Formula & Symmetry & Case & Theory & Remark & V/N [Å³/atom] & expt. \\
\hline
Ba2AlNi3Ge4 & C222, No. 21 & - & PET-OMat-S (machine-learned potential) & - & 20.9 & - \\
WSTe & R3m, No. 160 & under 1.5 GPa pressure & r²SCAN+D3(BJ) & - & 20.8 & - \\
Hf3CN2 & Immm, No. 71 & - & BEEF-vdW & - & 12.0 & - \\
Hf3MoW2N6 & R32, No. 155 & - & PET-MAD-S 1.6 (machine-learned potential) & - & 12.6 & - \\
LaLuScAg3 & I4/mmm, No. 139 & - & r2SCAN & - & 23.0 & - \\
KRbZrClI3Br2 & P1, No. 1 & - & optB86b-vdW & - & 36.2 & - \\
InGaSb2P4 & Amm2 & - & PBEsol & - & 20.4 & - \\
CsCdGaCl6 & P312 & - & PBEsol & - & 31.3 & - \\
Cu5In & C2/m, No. 12 & - & PBEsol & - & 12.9 & - \\
Sn4S6SeTe & R3m, No. 160 & - & PBEsol & - & 24.7 & - \\
BaPd2P2 & I4/mmm, No. 139 & - & r2SCAN & - & 21.0 & - \\
Co4ZrTaSi4 & Cmmm, No. 65 & (001) biaxial strain, ε = +0.8% & HSE06 & - & 12.8 & - \\
Zn2Ga3AlO8 & R-3m, No. 166 & - & PBEsol & - & 10.1 & - \\
MnIrCoGe & F-43m, No. 216 & under 3 GPa pressure & r²SCAN-L & - & 13.0 & - \\
CuIn3As2Se2 & P-4m2, No. 115 & - & PBEsol & - & 26.1 & - \\
LiAgGa2Te4 & I-4, No. 82 & [110] axis strained uniaxially by +2.4% & PET-OMat-S (machine-learned potential) & - & 31.4 & - \\
3R-MoSe2 & R3m & +2.4% biaxial strain in the (0001) plane & CHGNet 0.3.0+D3(BJ) (machine-learned potential) & - & 20.2 & - \\
silicon carbide & Cmmm, No. 65 & under 8 GPa pressure & vdW-DF3-opt2 & - & 13.6 & SiC (R3m) at ambient pressure: volume = 10.33 Å³/atom (diffraction) \\
PdAlSn & F-43m, No. 216 & - & HSE06 & - & 19.4 & - \\
α-zinc chloride & - & - & PBEsol & doubtful & 25.9 & ZnCl2 (P21/c): volume = 25.10 Å³/atom (diffraction) \\
orthorhombic Cu2GeSe3 & Imm2 & - & r2SCAN & - & 21.6 & Cu2GeSe3 (Cc): volume = 21.48 Å³/atom (293 K, diffraction) \\
Y2AsTe & R-3m, No. 166 & - & optB88-vdW & - & 26.9 & - \\
LiRuAs & P-62m, No. 189 & - & optB88-vdW & - & 14.6 & - \\
MgTa2Zr & P4mm, No. 99 & - & r2SCAN & - & 19.9 & - \\